Calculated properties

tetragonal AsNbSi in P4/nmm by r2SCAN => mean atomic volume 16.2 A^3/atom [measured: volume 16.04 Å³/atom (diffraction)]
tetragonal Cd4Pd5Si in P4/mmm by r2SCAN => D_calc 10.30 g cm⁻³, decomposition energy (negative if stable) 34 meV atom⁻¹, cohesion energy 3.40 eV per atom, total density of states (TDOS) at E_F 0.29 per eV per atom
tetragonal BaNNi in P42/mmc by r2SCAN => spin polarization ratio at the Fermi energy (absolute value) 7 %
gamma-CMo by r2SCAN => enthalpy of formation -0.16 eV per atom [measured: formation enthalpy -8.4 kJ/mol (simple hexagonal, 298 K)]
Na2MgSnTe4 in Pc by r2SCAN+rVV10 => mean atomic volume 32.2 A^3/atom
rhombohedral AlB2Li2 in R-3m by isotropic Eliashberg theory in r2SCAN => isotropic Eliashberg T_c 10.6 K
CoCuAl2 in Cmme by r2SCAN => D_calc 6.03 g cm⁻³, cohesion energy 4.30 eV per atom, total density of states (TDOS) at E_F 0.10 per eV per atom
tetragonal Ca2OPb2Sc2 in I4/mmm by LDA => mean atomic volume 22.0 A^3/atom
monoclinic IrTe2 in C2/m by r2SCAN, for the best-conducting or the mean polarisation => E_pl of the lowest plasmon mode (best-conducting or average polarization) 20.26 eV
rhombohedral F6GaMg2Rb in R3m by r2SCAN => mean atomic volume 13.1 A^3/atom
Hg2MoO2F4 in P1 by DD-r2SCANH with spin-orbit coupling => E_g^dir − E_g (DD-r2SCANH) 0.06 eV
tetragonal InLiMg in I4mm by r2SCAN => calculated E_g 0.00 eV
tetragonal CsNaSe in P4/nmm by r2SCAN+rVV10 => D_calc 3.96 g cm⁻³, decomposition energy (negative if stable) -53 meV atom⁻¹, cohesion energy 2.88 eV per atom
Li6BaPd2 in P6/mmm by r2SCAN => mean atomic volume 19.8 A^3/atom
orthorhombic Al2LuO6Sc in Pmc21 by DD-r2SCANH with spin-orbit coupling => calculated E_g 7.53 eV
triclinic Cl2O11Te4Zr2 in P-1 by r2SCAN+rVV10 => enthalpy of formation -1.96 eV per atom